DFT results

Cu-Al compound Cu₂Al₃ (space group No. 164); EAM (force field); volume: 16.0 Å³/atom
beta-MoGe₂ (space group No. 139), +1% biaxial strain in the (001) plane; GGA-PBE; volume: 15.6 Å³/atom; vs measured: unstrained MoGe2 (Pnma): volume 15.65 Å³/atom (diffraction)
CdMnTe2 (space group Cm), -1.5% uniaxial strain along [100]; SevenNet-l3i5 (machine-learned potential); volume: 34.0 Å³/atom
NiAs-type MoN (space group No. 194), +0.8% biaxial strain in the (11-20) plane; SevenNet-l3i5 (machine-learned potential); volume: 10.3 Å³/atom; vs measured: unstrained MoN (P63mc): volume 10.01 Å³/atom (diffraction)
ZrOTe (space group No. 119); MACE-MPA-0 (machine-learned potential); volume: 22.1 Å³/atom
ordered CGe₀.₆Si₀.₄ (space group No. 8); GFN1-xTB (tight binding); volume: 12.1 Å³/atom
cubic TiSrO₃, at 3 GPa; MACE-MPA-0 (machine-learned potential); volume: 12.1 Å³/atom; vs measured: TiSrO3 (Pm-3m) at ambient pressure: volume 11.91 Å³/atom (diffraction)
ordered Ga₀.₂₅Al₀.₇₅ (space group No. 12), +1.5% biaxial strain in the (001) plane; PET-OMAD-S (machine-learned potential); volume: 16.6 Å³/atom
LiF₂ (lithium fluoride) (space group No. 64); rVV10; volume: 9.7 Å³/atom
ordered Cd₀.₈Zn₀.₂Se (space group No. 119); PET-MAD-S 1.6 (machine-learned potential); volume: 27.5 Å³/atom
Sr₂TiRuO₆ (strontium titanium ruthenium oxide) (space group No. 123), -1.5% uniaxial strain along [100]; SevenNet-l3i5 (machine-learned potential); volume: 12.3 Å³/atom
Cr3Si-type PtNb₃, -1% uniaxial strain along [110]; GGA-PBEsol; volume: 16.8 Å³/atom; vs measured: unstrained PtNb3 (Pm-3n): volume 17.13 Å³/atom (diffraction)
Ba₄PbZr₅O₁₅ (barium lead zirconium oxide) (space group No. 65); GGA-PBE; volume: 15.0 Å³/atom
Al3Sb2As (space group I-4m2); PET-OMat-S (machine-learned potential); volume: 27.9 Å³/atom
GaAl₂Sb₃ (gallium aluminum antimonide) (space group No. 156); revPBE+D3(BJ); volume: 28.5 Å³/atom
rock-salt ScAs; LDA; volume: 19.2 Å³/atom; vs measured: volume 20.39 Å³/atom (diffraction)
TaTi₃Si₄ (tantalum titanium silicide) (space group No. 47), +0.5% biaxial strain in the (100) plane; PET-OMat-S (machine-learned potential); volume: 15.1 Å³/atom
Au-Cu-Sn compound Au₃CuSn₂ (space group No. 71); GGA-PBEsol (remark: doubtful: it relaxed to a cell whose proportions differ from the given one's by over 8%); volume: 18.8 Å³/atom
NiAs-type NiSe; MACE-MPA-0 (machine-learned potential); volume: 15.6 Å³/atom; vs measured: volume 15.51 Å³/atom (diffraction)
NaCl-type SrTe, -1% uniaxial strain along [111]; GGA-PBE; volume: 37.8 Å³/atom
FeOsBi₂I₂ (iron osmium bismuth iodide) (space group No. 10); SevenNet-0 (machine-learned potential); volume: 26.6 Å³/atom
MgSn₅O₆ (magnesium tin oxide) (space group No. 99), +0.75% biaxial strain in the (001) plane; CHGNet 0.3.0+D3(BJ) (machine-learned potential); volume: 16.7 Å³/atom
Sc₄In₃YN₈ (scandium indium yttrium nitride) (space group No. 6), +1.6% biaxial strain in the (001) plane; PET-MAD-S 1.6 (machine-learned potential); volume: 12.5 Å³/atom
ordered Ga₀.₅Al₀.₅P (space group No. 160), -4.5% biaxial strain in the (0001) plane; GGA-PBE; volume: 19.7 Å³/atom
chalcopyrite AgInSe2 (space group I-42d), at 3 GPa; GGA-PBEsol; volume: 26.0 Å³/atom; vs measured: AgInSe2 (I-42d) at ambient pressure: volume 27.00 Å³/atom (diffraction)
Ba₃Si₆N₂O₁₂ (space group No. 147); GGA-PBEsol; volume: 13.7 Å³/atom
HfSn3O8 (space group P2/m); GGA-PBEsol; volume: 12.3 Å³/atom
chalcopyrite BeSiN₂; r²SCAN; volume: 8.3 Å³/atom; vs measured: BeSiN2 (Pna21): volume 8.36 Å³/atom (diffraction)
FeCd₂Ge₂O₇ (space group No. 113); PBE+U; volume: 14.2 Å³/atom
MgZnSe2 (space group P3m1); PET-MAD-S 1.6 (machine-learned potential); volume: 24.5 Å³/atom
Cd5SeTe4 (space group I-4), +1.5% uniaxial strain along [110]; bond-order (force field); volume: 32.8 Å³/atom
TiPdSi₄ (titanium palladium silicide) (space group No. 38); SevenNet-l3i5 (machine-learned potential); volume: 14.6 Å³/atom